Computed values

- ordered KTa₀.₅Nb₀.₅O₃ (space group P4/mmm): GW (G0W0@PBE) calculated minimum direct band gap 3.068 eV
- ordered In₀.₅Al₀.₅P (space group P3m1), +2% uniaxial strain along [1-100]: HSE06@PBE calculated minimum direct band gap 2.012 eV; vs measured: In0.5Al0.5P (zincblende random alloy, F-43m): smallest direct gap = 2.6 eV (film, low-temperature optical absorption)
- ordered In₀.₂₅Ga₀.₇₅Se (space group P3m1), -1.5% biaxial strain in the (0001) plane: HSE06@PBE calculated minimum direct band gap 1.593 eV
- Cr₂SiO₄ (space group Fddd), +3% uniaxial strain along [001]: GGA-PBE calculated minimum direct band gap 1.680 eV
- AlSb (aluminum antimonide), +3% biaxial strain in the (001) plane: SCAN calculated minimum direct band gap 1.381 eV; vs measured: unstrained AlSb (F-43m): smallest direct gap = 2.22 eV (300 K)
- HfSnS₄ (hafnium tin sulfide) (space group P2/m), +3% biaxial strain in the (100) plane, other dimensions held: HSE calculated minimum direct band gap 0.954 eV
- SrTiO₃ (strontium titanium oxide) (space group Amm2): GW (G0W0@PBE) calculated minimum direct band gap 3.775 eV; vs measured: SrTiO3 (cubic perovskite, Pm-3m): smallest direct gap = 3.77 eV (single crystal, 300 K, spectroscopic ellipsometry)
- Ge₂Si (space group C2/m), at 8 GPa: HSE06@PBE calculated minimum direct band gap 1.597 eV